Simulation summary

[LDA] PtNiMnSc (F-43m, no. 216), on the lattice of ScMnRhPt: density of states N(E) averaged over approximately EF ± 0.2 eV = 0.737 states/eV per atom, mean carrier speed at the Fermi energy = 4.160 10⁵ m/s, electron spin polarization in an energy window around EF = -24.09 %, maximum site-projected spin moment = 3.600 μB
[WC] AuNi (P4/nmm, no. 129): density of states N(E) averaged over approximately EF ± 0.2 eV = 1.048 states/eV per atom, mean carrier speed at the Fermi energy = 2.397 10⁵ m/s, electron spin polarization in an energy window around EF = -61.82 %, maximum site-projected spin moment = 0.513 μB
[rVV10] LaBr2 (R3m, no. 160) (remark: doubtful: the average over energy may be far from the value at the Fermi level itself, and can even change the other way): density of states N(E) averaged over approximately EF ± 0.2 eV = 1.517 states/eV per atom
[r2SCAN] Ga2Cu2ZrY (P-6m2, no. 187): density of states N(E) averaged over approximately EF ± 0.2 eV = 0.748 states/eV per atom
[LDA] awaruite (FeNi3), -1% uniaxial strain along [110]: density of states N(E) averaged over approximately EF ± 0.2 eV = 0.845 states/eV per atom, mean carrier speed at the Fermi energy = 2.600 10⁵ m/s, electron spin polarization in an energy window around EF = -62.56 %, maximum site-projected spin moment = 2.708 μB, E(ε) − E(0) = 1.086 meV/atom, uniaxial stress (+ tensile, − compressive) = -3.345 GPa; vs lab value: unstrained FeNi3 (Pm-3m): ordered moment 2.97 μB (for Fe, neutron diffraction)
[PBEsol] InCu2AgSe4 (I-42m, no. 121), on the lattice of AgCd2InSe4: density of states N(E) averaged over approximately EF ± 0.2 eV = 0.841 states/eV per atom
[PBEsol] GaTi4B2S (P-6m2, no. 187): density of states N(E) averaged over approximately EF ± 0.2 eV = 0.532 states/eV per atom, G_Hill = 89.19 GPa, Young's modulus (Voigt–Reuss–Hill average) = 220.2 GPa, C11 = 248.5 GPa, C12 = 91.32 GPa, C13 = 83.83 GPa
[PBEsol] NbRh2Pd (P4/mmm): density of states N(E) averaged over approximately EF ± 0.2 eV = 0.743 states/eV per atom, mean carrier speed at the Fermi energy = 3.462 10⁵ m/s, G_Hill = 133.0 GPa, Young's modulus (Voigt–Reuss–Hill average) = 341.6 GPa, C11 = 392.9 GPa, C12 = 191.5 GPa
[PBEsol+SOC] In3CoBa (Pm-3m, no. 221), on the lattice of BaRuIn3: density of states N(E) averaged over approximately EF ± 0.2 eV = 0.698 states/eV per atom, maximum site-projected spin moment = 0.020 μB
[r2SCAN] AlPt2MgCd (I-4m2, no. 119): density of states N(E) averaged over approximately EF ± 0.2 eV = 0.210 states/eV per atom
[PBEsol] TeS (P63/mmc, no. 194): density of states N(E) averaged over approximately EF ± 0.2 eV = 0.602 states/eV per atom, ΔE relative to P1 = 220.0 meV/atom
[r2SCAN] AlNb2N (P63/mmc, no. 194): density of states N(E) averaged over approximately EF ± 0.2 eV = 0.264 states/eV per atom
[WC] TiNbSi (I4/mmm, no. 139), on the lattice of HfTiSi: density of states N(E) averaged over approximately EF ± 0.2 eV = 0.765 states/eV per atom
[HSE06] Mo3Nb2 (C2/m, no. 12): density of states N(E) averaged over approximately EF ± 0.2 eV = 0.404 states/eV per atom
[PBEsol] SnIn2Rh2 (P-3m1, no. 164), -1.5% biaxial strain in the (0001) plane: density of states N(E) averaged over approximately EF ± 0.2 eV = 0.414 states/eV per atom, E(ε) − E(0) = 6.484 meV/atom, direction-averaged in-plane stress σip (positive for tension) = -3.686 GPa
[rev-vdW-DF2] GaTaHf (Ima2, no. 46): density of states N(E) averaged over approximately EF ± 0.2 eV = 0.401 states/eV per atom